With HSE06 hybrid DFT, we obtain for orthorhombic potassium stannate in Pnma, no. 62 a theoretical E_g^dir of 3.94 eV and a theoretical band gap including spin-orbit coupling of 3.94 eV.
With r2SCAN+U, scaled to measurement, we obtain for spinel zinc gallate a r2SCAN+U-derived photon energy of Mn(II) emission of 2.47 eV.
With r2SCAN+rVV10, we obtain for cubic Laves phase NaPt2 a density ρ of 13.14 g cm⁻³, a decomposition energy (negative if stable) of -178 meV/atom, an E_coh of 4.84 eV/atom and a N(E_F) of 0.34 per eV per atom.
Calculations on a (11-21)-oriented hexagonal lanthanum disilicide surface in P6/mmm, no. 191 with DFT (PBE) yield a work function of 3.21 eV.
With r2SCAN, with faces that a learned potential relaxed and DFT didn't, we obtain for rhombohedral BaCu2AsF in R-3m, no. 166 a 5 nm particle formation energy from slabs optimized with a machine learning potential rather than DFT of -1.415 eV/atom.
With r2SCAN+rVV10, we obtain for BaCS3 in Pna21 a heat of formation of -0.92 eV/atom.
Calculations on InOCl in P4/nmm with r2SCAN+rVV10 yield a net spin moment of 0.00 μB per atom.
Measurements on the (311) surface of Cu (Fm-3m) find a work function of 4.42 eV ((311) face). Calculations on the (311) surface of Cu in Fm-3m with DFT (PBE) yield a work function of 4.46 eV.
With r2SCAN+rVV10, we obtain for the (01-11) surface of Cd3I2 in P-3m1 an IP of 5.26 eV.
In experiments on LaNi (Cmcm), the formation enthalpy is -49.6 kJ/mol (CrB type). Calculations on orthorhombic LaNi in Cmcm, no. 63 with r2SCAN+rVV10 yield a heat of formation of -0.25 eV/atom.
Calculations on ZnTe doped to 10^17.5 cm⁻³ with arsenic and grown at 320 °C with the anion chemical potential a fraction 0.3 of the way from the anion-poor to the anion-rich limit with VASP (PBEsol with hybrid band edges) yield a log₁₀ of the valence-band hole concentration in cm⁻³ of 17.41, a log₁₀(compensating charge density/cm⁻³) of 13.01, a log₁₀(solubility/cm⁻³) of 16.95 and a μ − μ_sat of 0.127 eV.
Calculations on Cu2O doped to 10^15 cm⁻³ with lithium and grown at 1100 °C with the anion chemical potential a fraction 1 of the way from the anion-poor to the anion-rich limit with HSE06 with PBEsol spin-orbit and vibrational shifts yield an acceptor ionization energy E_A of 0.145 eV.